First-principles data

Compound; Space group; Case; Method; Remark; Result; measured
FePt5; P4/mmm; -; r2SCAN; -; "density 19.17 g/cm³; mean distance to the nearest neighbour 2.702 Å; lattice constant a 2.749 Å; lattice constant c 11.82 Å; mean distance from the Fe site to its 12 nearest neighbours 2.687 Å"; -
In2AlN3; P3m1; +0.5% strain applied along the [0001] axis; r2SCAN; -; volume 13.9 Å³/atom; -
Au2SO3; P2_1/c; -; HSE06; -; calculated smallest direct gap 2.602 eV; -
Al5PAs4; R-3m; +2.4% strain applied along the [0001] axis; r2SCAN+D3(BJ); -; density of states within about 0.2 eV of the Fermi level 0.309 states/eV per atom; -
TiVGe; I4/mmm; -; r2SCAN; -; "lattice constant a 3.594 Å; lattice constant c 13.94 Å; density 6.326 g/cm³; mean distance to the nearest neighbour 2.583 Å"; -
Ge2S3Se; Pm; on the lattice of Hf2S3Se; r2SCAN+D3(BJ); -; "mean distance to the nearest neighbour 2.482 Å; mean distance from the Ge site to its 6 nearest neighbours 2.509 Å"; -
Na3Ag3As2; R-3m; +1.2% strain applied along the [1-100] axis; r2SCAN; -; calculated band gap 0.55 eV; -
TiZr3Pt4; Pmmm; -; PBEsol; -; energy of formation -0.90 eV/atom; -
Pb2CoTeO6; R-3; +2.4% strain applied along the [0001] axis; PET-OMat-S (machine-learned potential); -; volume 13.5 Å³/atom; unstrained Pb2CoTeO6 (Fm-3m): volume 12.82 Å³/atom (diffraction)
n-butane (C4H10); -; -; rVV10; doubtful: two programs disagree under rVV10; volume 7.2 Å³/atom; -
MoPd2; Cmcm; -; PET-OMat-S (machine-learned potential); -; volume 15.1 Å³/atom; -
EuRuAs; P4/nmm; -; HSE06+D3(BJ); -; calculated band gap 0.00 eV; -